Q: What does PBEsol+DMFT give for Co2Ag (I4/mmm)?
A: The calculated energy band gap is 0.00 eV.

Q: What does DFT (LDA) give for In4AlBP2Bi4 (C222) (1/1 superlattice)?
A: The D(E) averaged from about 0.4 eV below to about 0.4 eV above E_F is 0.135 states/eV per atom.

Task: estimate the DFT-HSE06 result for Nb2Pd3Pt3 (Pmmm) (1/1 superlattice).
Answer: average volume per atom 15.3 A^3/atom

Q: What does TASK give for Pt2Co (I4/mmm)?
A: The net magnetization is 0.98 μB per atom.

Task: estimate the DFT-HSE06 result for ZnSnGePAs (P1).
Answer: ΔH_f -0.07 eV atom⁻¹

Q: What does DFT-PBEsol give for MnFeCo2Ge2 (Pmc2_1) (1/1 superlattice) (remark: doubtful: two programs disagree under PBEsol)?
A: The optical extinction coefficient at a wavelength of 589 nm is 3.494.

Task: estimate the DFT (LDA) result for TaNbS4 (P-6m2) (1 + 1 superlattice) (remark: doubtful: it includes the strain energy of another functional's geometry).
Answer: ΔH_f -1.20 eV atom⁻¹

In experiments on ScN (Fm-3m), the bulk modulus is 221 GPa (powder, synchrotron XRD in a diamond anvil cell to 53.9 GPa).
Q: What does DFT-PBEsol give for rock-salt scandium nitride (Fm-3m)?
A: The incompressibility is 214 GPa.

Task: estimate the DFT-PBEsol result for Co2GaGe (Fm-3m).
Answer: ΔH_f -0.24 eV atom⁻¹

Task: estimate the BEEF-vdW result for MnIr5 (Cmmm) (remark: doubtful: it includes the strain energy of another functional's geometry).
Answer: ΔH_f -0.09 eV atom⁻¹

Experiment gives TaCo2 (Fd-3m) a volume of 12.59 Å³/atom (diffraction).
Task: estimate the DFT-PBEsol result for TaCo2 (Fd-3m).
Answer: average volume per atom 12.2 A^3/atom

Task: estimate the DFT-PBEsol result for LiLa2AuO2TeS (Pmm2) (1/1 superlattice).
Answer: average distance from S to its 4 nearest neighbors 2.518 Å

Task: estimate the PET-OMat-S (machine-learned potential) result for Ti2SnC MAX phase (P63/mmc).
Answer: average volume per atom 15.1 A^3/atom

Task: estimate the HSEsol result for MgSnPAs (Cc).
Answer: calculated energy band gap 1.59 eV

Task: estimate the DFT-PBEsol result for Ba4Sr6PdPt (Pmmm) (1 + 1 superlattice).
Answer: ΔH_f -0.25 eV atom⁻¹

Q: What does PET-OMAD-S (machine-learned potential) give for ordered AlSb0.5As0.5 (P-6m2) (3/3 superlattice)?
A: The G_Hill is 25.38 GPa, the Hill-averaged Young's modulus is 67.96 GPa, the Poisson's ratio (Voigt–Reuss–Hill average) is 0.339, the longitudinal sound velocity v_l (polycrystalline) is 4.527 km s⁻¹, the v_t (polycrystal) is 2.234 km s⁻¹ and the Debye temperature derived from elastic moduli is 273.0 K.